AlRu2Nb (space group P4/mmm), (100) in-plane biaxial strain of -0.5% | PBEsol | DOS within ~0.2 eV of EF: 0.313 states/eV per atom | Fermi velocity averaged over the Fermi surface: 4.478 10⁵ m/s | ΔE vs. the undeformed cell: 1.149 meV per atom | average in-plane normal stress (+ tensile, − compressive): -2.227 GPa
ordered Si2.5Ge1.5C (space group R3m), sheared by +2.25% between the [11-20] and [1-100] axes | SOGGA | DOS within ~0.2 eV of EF: 0.141 states/eV per atom
NiTa7 (space group I4/mmm), pressurized to 1.5 GPa | PBEsol | DOS within ~0.2 eV of EF: 0.729 states/eV per atom
Ir3Au (space group I4/mmm) | OFR2 | DOS within ~0.2 eV of EF: 1.081 states/eV per atom | Fermi velocity averaged over the Fermi surface: 3.910 10⁵ m/s
Zn7Cu (space group R-3m) | r2SCAN | DOS within ~0.2 eV of EF: 0.292 states/eV per atom
Ga5IrFe4 (space group P4/mmm) | r2SCAN | DOS within ~0.2 eV of EF: 0.764 states/eV per atom | spin polarisation near the Fermi level: -58.82 % | highest spin magnetic moment among all atomic sites: 2.187 μB
La4PSe3 (space group I4/mmm), +2.25% biaxial strain in the (001) plane | PBEsol | DOS within ~0.2 eV of EF: 0.524 states/eV per atom | ΔE vs. the undeformed cell: 16.65 meV per atom | average in-plane normal stress (+ tensile, − compressive): 4.075 GPa
PdNSe2F6 (space group Cmmm) | vdW-DF-C09 | DOS within ~0.2 eV of EF: 0.166 states/eV per atom
Sn2La2ZnMg (space group Immm) | PBEsol | DOS within ~0.2 eV of EF: 0.517 states/eV per atom | GH: 34.11 GPa | VRH Young's modulus: 85.45 GPa | Hill-averaged Poisson ratio: 0.253 | longitudinal acoustic velocity (polycrystalline average): 4.042 km/s | transverse acoustic velocity vT in polycrystalline form: 2.326 km/s
Cl (space group I4/mmm) | LDA | DOS within ~0.2 eV of EF: 0.388 states/eV per atom | Fermi velocity averaged over the Fermi surface: 12.50 10⁵ m/s
BiInAs2 (space group R3m) | rev-vdW-DF2 | DOS within ~0.2 eV of EF: 0.527 states/eV per atom | Fermi velocity averaged over the Fermi surface: 6.017 10⁵ m/s
CoBa3C4 (space group C2/m) | r2SCAN+rVV10 | DOS within ~0.2 eV of EF: 0.400 states/eV per atom
Ta5V3 (space group P4/mmm), +2% biaxial strain parallel to (001), zero out-of-plane strain | PBEsol | DOS within ~0.2 eV of EF: 1.648 states/eV per atom | average in-plane normal stress (+ tensile, − compressive): 8.198 GPa
UFe2Si2 (space group I4/mmm) | TM | DOS within ~0.2 eV of EF: 0.765 states/eV per atom | spin polarisation near the Fermi level: 33.03 % | highest spin magnetic moment among all atomic sites: 1.601 μB
L12 Cu3Pd (space group Pm-3m), uniaxial [111] strain of -2% | HSE06 | DOS within ~0.2 eV of EF: 0.252 states/eV per atom | Fermi velocity averaged over the Fermi surface: 9.963 10⁵ m/s | ΔE vs. the undeformed cell: 2.790 meV per atom | uniaxial stress (tension positive): -3.406 GPa
Cr4Mo2V3 (space group P-3m1) | LDA | DOS within ~0.2 eV of EF: 0.578 states/eV per atom
Zn4Mg3Si2 (space group P-62m) | OFR2 | DOS within ~0.2 eV of EF: 0.357 states/eV per atom
Ru3Si2B2 (space group Cmmm) | r2SCAN+SOC | DOS within ~0.2 eV of EF: 0.285 states/eV per atom
Ti5Nb (space group P6/mmm) | r2SCAN | DOS within ~0.2 eV of EF: 1.050 states/eV per atom
Ru3Nb (space group I4/mmm), uniaxial ε_[001] = -3.6%, ε⊥ = 0 | r2SCAN+rVV10 | DOS within ~0.2 eV of EF: 0.990 states/eV per atom | Fermi velocity averaged over the Fermi surface: 4.752 10⁵ m/s | ΔE vs. the undeformed cell: 27.14 meV per atom | uniaxial stress (tension positive): -16.38 GPa
Hf3Ge2 (space group P4/mbm), pressurized to 10 GPa | HSE06 | DOS within ~0.2 eV of EF: 0.483 states/eV per atom
Sn2NbSSe5 (space group P3m1) | LDA | DOS within ~0.2 eV of EF: 0.300 states/eV per atom
lanthanum orthoferrite (space group Imma) | PBEsol | DOS within ~0.2 eV of EF: 0.540 states/eV per atom | spin polarisation near the Fermi level: -64.48 % | highest spin magnetic moment among all atomic sites: 2.453 μB [observed: LaFeO3 (orthorhombic perovskite, Pnma): ordered moment = 4.6 μB (for Fe)]
BiYLa2Te2 (space group Imm2), uniaxial [001] strain of -1.2% | PBEsol | DOS within ~0.2 eV of EF: 0.549 states/eV per atom | ΔE vs. the undeformed cell: 0.725 meV per atom | uniaxial stress (tension positive): -0.591 GPa